Simulation summary

DFT-HSE06 predicts that Au5InF8 [I-4] (on the lattice of Ag5InF8) has a D(E) averaged from about 0.4 eV below to about 0.4 eV above E$_{F}$ of 0.293 states/eV per atom.

SCAN gives PdPtTi$_{6}$ [Pm$\bar{3}$] a D(E) averaged from about 0.4 eV below to about 0.4 eV above E$_{F}$ of 1.208 states/eV per atom.

DFT-r2SCAN predicts that Ga$_{2}$In$_{3}$P$_{2}$Sb$_{3}$ [C2] (-1.6% biaxial strain in the (010) plane) has a longest Sb bond length in the first coordination shell of 2.815 Å and a lattice strain Δd/d$_{0}$ of the (010) planes of 1.551 %.

DFT (LDA) predicts that Ag$_{2}$AsLiSe$_{4}$ [I$\bar{4}$] (remark: doubtful: it includes the strain energy of another functional's geometry) has a formation enthalpy of -0.2 eV/atom.

r²SCAN+rVV10 gives CdMgO$_{4}$Zn$_{2}$ [Pmm2] an arithmetic mean of the Voigt and Reuss shear moduli of 33.36 GPa, a Young's modulus E in the Hill approximation of 92.39 GPa, a VRH Poisson's ratio of 0.385, an aggregate compressional wave velocity V$_{P}$ of 5.721 km s⁻¹ and a speed of sound (shear waves, polycrystal) of 2.476 km s⁻¹.

DFT (LDA) predicts that CuGeLu [P6$_{3}$mc] has an average volume per atom of 17 Å³/atom.

DFT-HSE06 gives BiLiNa$_{2}$ [P6$_{3}$/mmc] (on the lattice of Na2LiSb) a calculated direct band gap of 0.605 eV.

DFT-HSE06 gives Al4PAs2Sb [P-42m] (+2.4% uniaxial strain along [110]) a calculated band gap of 1.2 eV.

Stillinger-Weber (force field) gives S$_{4}$TeZn$_{5}$ [R3m] an average volume per atom of 22 Å³/atom.

DFT-PBEsol gives MgRh5 [P-62m] a C33 of 387.8 GPa, a C44 of 83.29 GPa, an unscreened plasma energy averaged over polarisation directions of 3.253 eV, a bare in-plane plasma frequency ω$_{p}$,ab of 3.154 eV, an unscreened plasma frequency along c of 3.443 eV and a bulk resistivity × MFP, directional mean of 14.25 10⁻¹⁶ Ω m².

DFT-r2SCAN gives F$_{3}$Li$_{2}$Na [I4/mmm] an average volume per atom of 10 Å³/atom.

DFT-r2SCAN gives Al$_{5}$GaP$_{6}$ [P$\bar{4}$m2] (at 2 GPa) a calculated direct band gap of 1.859 eV.

DFT-r2SCAN gives MgTlSbCl6 [P312] a calculated direct band gap of 3.471 eV.

PET-OMat-S (machine-learned potential) gives La3AuS6 [P-1] (-2.4% biaxial strain in the (001) plane) an average volume per atom of 26 Å³/atom.

BEEF-vdW predicts that BaSe$_{2}$Te [P4mm] (-2% biaxial strain in the (001) plane) (remark: doubtful: the k-points may have missed a band edge, or a crossing of bands) has a D(E) averaged from about 0.2 eV below to about 0.2 eV above E$_{F}$ of 0.015 states/eV per atom.

MACE-MPA-0 (machine-learned potential) predicts that Sc$_{2}$SeSn [R$\bar{3}$m] (remark: without LO-TO splitting) has a highest-frequency Γ mode without LO–TO splitting of 193 1/cm.

DFT-HSE06 predicts that CrB-type VB [Cmcm] (+1.2% biaxial strain in the (100) plane) has an average volume per atom of 9 Å³/atom. Experimentally, unstrained VB (Cmcm) has a volume of 9.16 Å³/atom (295 K, diffraction).

DFT-r2SCAN gives BiIn$_{4}$Sb$_{3}$ [I4mm] a cell length a of 6.804 Å, a lattice parameter c of 10.53 Å, a calculated density of 7.041 g/cm^3, a ⟨d$_{NN}$⟩ of 2.995 Å, a shortest Sb–X distance (X in the first shell) of 2.983 Å and a longest Sb bond length in the first coordination shell of 2.993 Å.

HSE03+SOC predicts that AlAuSe$_{2}$ [R$\bar{3}$m] has a calculated direct band gap of 2.213 eV.

DFT-HSE06 gives BrF$_{3}$PdRb$_{2}$ [Amm2] (remark: doubtful) a CBM effective mass of 1.42 m_0.

DFT-r2SCAN gives CuSr$_{2}$ [I4/mcm] a c-axis resistivity–mean free path product of 18.20 10⁻¹⁶ Ω m².

DFT-r2SCAN gives Ta3W2V [P4/mmm] a ρ$_{ph}$(300 K) in the ab plane of 12.51 micro-ohm cm, an e-ph resistivity at 300 K (I ∥ c) of 17.88 micro-ohm cm, an electron-phonon coupling strength λ of 0.653 and a 300 K electron mean free path of 5.182 nm.

OFR2 gives IrO$_{5}$W [I4mm] a magnetization M of 0.3 Bohr magnetons per atom.

DFT-HSE06 gives Se$_{4}$SnZn$_{3}$ [R3m] a calculated band gap of 1.0 eV.